DFT results

Sc5Si3 (P63/mcm, no. 193), Bi substitutional on Sc (Bi(Sc)) (15-fold site), site fraction 1/20 / PET-OMat-S (machine-learned potential) / substitutional energy 1.81 eV
HfNb11 (C2/m, no. 12), neutral missing Nb atom (V(Nb)) (site 5 of 5), calculated in a cell of 36 atoms / HSE03 / DOS near E_F (about ±0.4 eV) 1.210 states/eV per atom
2H-stannic sulfide, Li substitutional on Sn (Li(Sn)), site fraction 1/9 / BEEF-vdW / total spin moment per cell 0.923 μB / max. atomic spin moment m_s 0.071 μB
BaGeAs2O8 (C2/m, no. 12), neutral missing O atom (V(O)) (site 2 of 3), calculated in a cell of 36 atoms / HSE06 hybrid DFT / calculated widest band gap in the vicinity of the Fermi level 4.570 eV / calculated energy gap between occupied and unoccupied states 4.570 eV
Mg2Pd2Pt4B (I4/mmm) / DFT-LDA / DOS near E_F (about ±0.4 eV) 0.535 states/eV per atom
Sn2S3Te (P3m1), Ge substituting for Sn (next to 3 S and 3 Te), 1 in 8 / DFT-LDA / DOS near E_F (about ±0.4 eV) 0.281 states/eV per atom
La8AgCu2 (C2/m, no. 12), (010) surface plane, 7.7 Å thick film / N12 (remark: doubtful: it includes the strain energy of another functional's geometry) / surface energy σ 0.86 J/m^2
Hf6NbSn2 (P31m), neutral Hf vacancy (11-fold site), 27-atom cell, from the pure elements / DFT (PBEsol) / formation energy E_f 2.91 eV
Pd4CuIn (C2/m), Zn substituting for Pd (next to 2 Cu, 3 In and 7 Pd), 1 in 24 / BEEF-vdW / DOS near E_F (about ±0.4 eV) 0.442 states/eV per atom
Mg2NiGa8 (P4/mmm, no. 123), neutral missing Mg atom (V(Mg)), calculated in a cell of 33 atoms / HISS / DOS near E_F (about ±0.4 eV) 0.288 states/eV per atom
BaAl2S4 (P4/nbm), (100) surface, 11.5 Å film / HISS+SOC / calculated band-gap energy 4.93 eV; vs observed: bulk BaAl2S4 (cubic, Pa-3): band gap 4.1 eV
Fe2Co3Pt4 (C2/m, no. 12) / PBEsol+DMFT / highest long-lived on-site d-electron moment in the paramagnetic (PM) phase 2.553 μB / largest instantaneous d-shell moment m_inst 2.796 μB
wakefieldite (yttrium vanadate), Lu substitutional on vanadium (Lu(V)), site fraction 1/6 / HSE06 hybrid DFT / calculated widest band gap in the vicinity of the Fermi level 1.745 eV / calculated energy gap between occupied and unoccupied states 1.225 eV / total spin moment per cell 2 μB / max. atomic spin moment m_s 0.455 μB; vs observed: undoped YVO4 (I41/amd): band gap 3.8 eV
Y3RhPd2Ga3 (P-62m) / rVV10 / DOS near E_F (about ±0.4 eV) 0.687 states/eV per atom
Sc2CdSe4 (I41/amd, no. 141), Hf substitutional on Sc (Hf(Sc)), site fraction 1/8 / DFT (PBEsol) / lattice constant a 7.901 Å / c 11.15 Å / average bond length at the dopant site (6 nearest neighbors) 2.667 Å / ΔV/V (per-atom volumes) -0.089 %
InTaOBr4 (C2, no. 5), free-standing 2D crystal, 1 layer thick / HSEsol+SOC / calculated band-gap energy 1.63 eV
RbAg2FeV2O8 (P-3, no. 147) / r2SCAN meta-GGA (remark: not the ground state) / max. atomic spin moment m_s 4.051 μB; vs observed: ordered moment 3.3 μB (for Fe, 1.5 K, neutron powder diffraction)
ScZn2BiO6 (R3, no. 146), neutral Sc on the Zn site (Sc(Zn)) (site 1 of 2), 40-atom supercell, referenced to the pure elements / r2SCAN meta-GGA / formation energy E_f -5.46 eV
Fe5Ge3 (Im-3m, no. 229) / PET-OMat-S (machine-learned potential) / formation enthalpy -0.03 eV atom⁻¹
Sc2Ge3S3Te3 (R3m, no. 160), Mg substitutional on Sc (Mg(Sc)) (3-fold site), site fraction 1/6 / DFT-LDA / DOS near E_F (about ±0.4 eV) 0.158 states/eV per atom
wolframite indium orthotantalate (P2/c, no. 13), La substitutional on Ta (La(Ta)), site fraction 1/4 / optB88-vdW / calculated widest band gap in the vicinity of the Fermi level 3.252 eV / calculated energy gap between occupied and unoccupied states 0.000 eV
AgCuSb (I4/mmm, no. 139) / BEEF-vdW (remark: doubtful: it includes the strain energy of another functional's geometry) / formation enthalpy 0.08 eV atom⁻¹
LaRhPF (P4/nmm, no. 129), (100) surface plane, 3.9 Å thick film / PBEsol+DMFT / highest long-lived on-site d-electron moment in the paramagnetic (PM) phase 0.023 μB / largest instantaneous d-shell moment m_inst 1.164 μB / ratio of the quasiparticle effective mass to the band mass 1.044
Al6PAs4Sb (Pm, no. 6), Te substitutional on Sb (Te(Sb)), site fraction 1/4 / r²SCAN+D3(BJ)-ATM+SOC (remark: doubtful: it includes the strain energy of another functional's geometry) / substitutional energy 0.27 eV
vanadium(III) nitride (I41md, no. 109) / r2SCAN meta-GGA / lattice constant a 2.672 Å / c 9.496 Å
AuCu3-type Pu3Ga / DFT-LDA (remark: not the ground state) / DOS near E_F (about ±0.2 eV) 3.342 states/eV per atom / mean Fermi velocity ⟨v_F⟩ 1.213 10⁵ m/s / spin polarization around the Fermi energy 59.16 % / max. atomic spin moment m_s 4.748 μB
L21 MgNi2Sb, Pd substitutional on Ni (Pd(Ni)), site fraction 1/16 / SevenNet-l3i5 (machine-learned potential) / substitutional energy -0.44 eV
Y6NiBr10 (P-1, no. 2), (010) surface plane, 8.1 Å thick film / DFT (PBEsol) / ionization potential (IP) 3.92 eV
V2CdBr6, Ti substitutional on vanadium (Ti(V)) in a sheet, site fraction 1/10 / HISS / calculated widest band gap in the vicinity of the Fermi level 3.648 eV / calculated energy gap between occupied and unoccupied states 3.648 eV / total spin moment per cell 29 μB / max. atomic spin moment m_s 2.758 μB
Ni2SnAs (Pmmn, no. 59) / DFT (PBEsol) / formation enthalpy -0.35 eV atom⁻¹
potassium metaniobate (Pm, no. 6), Ir substitutional on Nb (Ir(Nb)), site fraction 1/6 / PBEsol0 (remark: doubtful: the cell isn't fully relaxed) / calculated widest band gap in the vicinity of the Fermi level 1.221 eV / calculated energy gap between occupied and unoccupied states 1.221 eV / total spin moment per cell 2 μB / max. atomic spin moment m_s 0.956 μB
potassium hexafluoroarsenate(V) (C2/m, no. 12), (001) surface plane, 8.4 Å thick film / DFT-LDA / electron affinity 4.45 eV